Simulation summary

DFT-LDA gives SnGeTe4 (P-3m1) an elastic constant C44 of 16.03 GPa and a Poisson's ratio (Hill average) of 0.392.
HSE predicts that InAlPAs (P4̄m2, tetragonal) has a calculated smallest direct gap of 1.601 eV.
r²SCAN predicts that Mg₃Cd₂Zn₃S₈ (Cmm2, orthorhombic) has a hole mass (harmonic mean over directions) of 0.561 m_e.
Stillinger-Weber (force field) predicts that HgZnSTe (P3m1) has a bulk modulus of 75 GPa.
GGA-PBE gives tantalum arsenide (I4₁md, tetragonal) a shear modulus (Hill average) of 88.69 GPa, a Young's modulus (Hill average) of 227.7 GPa, an elastic constant C11 of 286.7 GPa, an elastic constant C12 of 150.6 GPa, an elastic constant C13 of 119.8 GPa and an elastic constant C33 of 239.7 GPa.
r²SCAN gives InGaAs2 (P3m1) (+1.6% biaxial strain in the (0001) plane) a strain normal to the (0001) plane of -0.676 %.
In the lab, AgF (Fm-3m) shows a volume of 14.89 Å³/atom (diffraction). SCAN predicts that NaCl-type silver(I) fluoride has a volume of 14.7 Å³ per atom.
GGA-PBE predicts that Sr2InVS6 (Pmm2) has a calculated band gap of 0.00 eV.
HSE06@PBE predicts that AlInO₃ (R3c, rhombohedral) has a calculated smallest direct gap of 4.037 eV.
GGA-PBE gives LuAlO3 (P63/mmc) a volume of 11.6 Å³ per atom.
DFT-LDA predicts that BaCa2As2 (P-3m1) has a shear modulus (Hill average) of 22.74 GPa, a Young's modulus (Hill average) of 57.81 GPa, an elastic constant C11 of 72.01 GPa, an elastic constant C12 of 33.70 GPa and an elastic constant C13 of 29.57 GPa.
GGA-PBEsol gives Pt3PdSi4 (Pm) (+2% biaxial strain in the (010) plane) a volume of 15.0 Å³ per atom.
GGA-PBE predicts that YNb (Cm, monoclinic) (uniaxial strain ε = -2% along [100]) has a density of states within about 0.2 eV of the Fermi level of 1.273 states/eV per atom, an energy relative to the unstrained cell of 1.474 meV/atom and a uniaxial stress, positive in tension of -1.049 GPa.
HSE gives YInN2 (P4/nmm) a calculated smallest direct gap of 1.842 eV.
GGA-PBEsol gives Rb₄ZrPtBr₁₂ (P3̄m1, trigonal) a volume of 33.1 Å³ per atom.
DFT-LDA gives 4H-germanium carbide (+1% biaxial strain parallel to (0001)) a lowest optical phonon at the zone centre (negative if imaginary) of 124.1 cm⁻¹.
PBE+U predicts that Ca₂Co₂SiO₇ (P4̄2₁m, tetragonal) has a volume of 13.2 Å³ per atom.
GGA-PBE predicts that Al₅C₃N (P6₃/mmc, hexagonal) has an electron effective mass of 0.35 electron masses.
LAK predicts that Cr₃O (P3̄1c, trigonal) has a density of states within about 0.4 eV of the Fermi level of 1.020 states/eV per atom.
MACE-MPA-0 (machine-learned potential) predicts that NbCo₆Ge₃Si₃ (P6mm, hexagonal) (remark: without LO-TO splitting) has a highest zone-center phonon of 385 cm⁻¹.
revTPSS predicts that ZrSnSe₄ (Cmmm, orthorhombic) has a calculated band gap of 0.00 eV.
MACE-MPA-0 (machine-learned potential) predicts that CdHg₂Te₃ (P3m1, trigonal) has a bulk modulus of 36 GPa.
mBJ predicts that Cu₂H₂OS (Pm, monoclinic) (ε_biax = +1.6% in the (001) plane, all other strains zero) has a calculated band gap of 0.89 eV.
PBE+U predicts that Sr5V4O15 (P-3m1) has a lattice constant a of 5.496 Å and a lattice constant c of 11.29 Å.